PET-OMAD-S (machine-learned potential) gives Ti4PdPt3SnSi3 (R3m) a shear modulus (Hill average) of 64.24 GPa, a Young's modulus (Hill average) of 169.8 GPa, a highest zone-centre vibration of the computed cell of 357.5 cm⁻¹, an energy of mixing from Ti4PdPt3Sn4 and Ti4PdPt3Si4 in the P-43m structure of 17.15 meV/atom, a Poisson's ratio (Hill average) of 0.321 and a longitudinal speed of sound in a polycrystal of 5.292 km/s.

DFT (PBEsol) gives a (11-20) slab of ScAuGe (P63mc) (slab thickness = 6.5 Å) a work function of 4.42 eV.

rev-vdW-DF2 gives a (100) slab of tetragonal SrTiO3 (I4/mcm) (slab thickness = 8.2 Å) an ionization potential of 6.49 eV. As measured, SrTiO3 (cubic perovskite, Pm-3m) has an ionisation energy of 7.5 eV ((001) face, photoelectron spectroscopy).

r2SCAN+D3(BJ) gives Al4Ga2NP2As3 (Cm) (remark: doubtful: it includes the strain energy of another functional's geometry) an energy of mixing from Ga6NP2As3 and Al6NP2As3 in the Cm structure of 9.080 meV/atom.

DFT (LDA) gives 1T-TiSe2 a volume of 20.1 Å³ per atom. In the lab, TiSe2 (P-3m1) shows a volume of 21.80 Å³/atom (diffraction).

DFT (r2SCAN) gives an ultrathin sheet of B2CTe (P3m1) (5-layer) (remark: doubtful) a work function of 2.98 eV.

DFT (LDA) predicts that MnFeIn4O8 (F-43m) (remark: not the ground state) has a largest spin moment on one atom of 3.930 μB.

DFT (LDA) predicts that CaMgSiCO6 (R3) (remark: doubtful) has a hole mass (harmonic mean over directions) of 9.105 m_e.

DFT (PBEsol) predicts that eta-AuSn4 (Ccce) has a lattice constant a of 6.490 Å, a lattice constant b of 11.76 Å, a lattice constant c of 6.523 Å, a density of 8.959 g/cm³, a mean distance to the nearest neighbour of 2.861 Å and a shortest distance between two atoms of 2.861 Å. Measurements on it find a = 6.547, b = 11.757, c = 6.496 Å (X-ray diffraction, on the paper's own axes). Measurements on AuSn4 (Aea2) find a density of 8.931 g/cm³ (297.8 K, specific gravity of alloy at this composition).

DFT (PBE) predicts that a (010) slab of orthorhombic MgSiN2 (slab thickness = 9.7 Å) has a surface energy of 1.93 J/m².

DFT (LDA) predicts that a neutral vacancy on the cobalt sublattice (V_Co) (next to 6 Co, 2 Ge and 5 Si) in ordered CoGe0.25Si0.75 (R3) (pure-element reservoirs, 32-atom supercell) has a formation energy of 1.40 eV.

mBJ predicts that inverse spinel Zn2SnO4 (Imma) has a calculated widest gap near the Fermi level of 2.576 eV and a calculated gap between filled and empty levels of 2.576 eV.

DFT (r2SCAN) predicts that a (100) film of Fe2Co5 (about 8 Å thick ({310} on the underlying cubic axes), with Ru for the outermost Fe) has a density of states within about 0.2 eV of the Fermi level of 0.785 states/eV per atom, a spin polarisation near the Fermi level of -66.67 % and a largest spin moment on one atom of 2.960 μB.

revPBE predicts that a (001) slab of cubic SrSi2 (slab thickness = 4.9 Å) (remark: doubtful: it includes the strain energy of another functional's geometry) has a surface energy of 0.76 J/m².

HSEsol predicts that the (10-11) surface of A-type Lu2O3 (P-3m1) (8.1 Å film) has a calculated smallest direct gap of 4.824 eV. Experiment gives bulk Lu2O3 (cubic, Ia-3) a band gap of 5.8 eV.

DFT (r2SCAN) predicts that the (110) surface of Si2N2O (Cmc21) (9.4 Å film) (remark: doubtful: it includes the strain energy of another functional's geometry) has a surface energy of 2.03 J/m².